DFT results

According to DFT-LDA, Cd5 S1 Se3 Te1 (R3m) has a volume of 27.8 Å³/atom.
According to mBEEF, MoW2Ru9 intermetallic (P-3m1) has a volume of 13.8 Å³/atom.
At the MACE-MPA-0 (machine-learned potential) level, As1 Ba4 Bi1 O8 (Cmmm) (-1.5% strain applied along the [100] axis) shows a volume of 17.4 Å³/atom.
At the TM level, lanthanum gold oxide (LaAuO2) (R-3m) (under 8 GPa pressure) shows a volume of 18.0 Å³/atom.
At the AM05 level, yttrium scandium carbide (YScC) (P2/m) (+2.4% strain applied along the [010] axis) shows a volume of 20.1 Å³/atom.
According to HSE06 hybrid DFT, B2 Ga5 In1 Sb8 (R3m) has a volume of 26.8 Å³/atom.
At the DFT-LDA level, calcium yttrium indium oxide (CaY2InO) (P4/mmm) shows a volume of 20.5 Å³/atom.
At the MACE-MPA-0 (machine-learned potential) level, TaCu2 (P6/mmm) shows a volume of 13.9 Å³/atom.
At the BEEF-vdW level, Co2 Fe1 Ru1 Sc2 Zr2 (I4mm) shows a volume of 16.1 Å³/atom.
Measurements on PtS (P42/mmc) find a volume of 18.36 Å³/atom (diffraction). At the r2SCAN meta-GGA level, PtS (P42/m) shows a volume of 17.2 Å³/atom.
At the N12 level, Ga3 S4 Te4 Tl1 (P1) shows a volume of 26.8 Å³/atom.
At the vdW-DF3-opt1 level, Nb2Cu intermetallic (P4/nmm) shows a volume of 15.8 Å³/atom.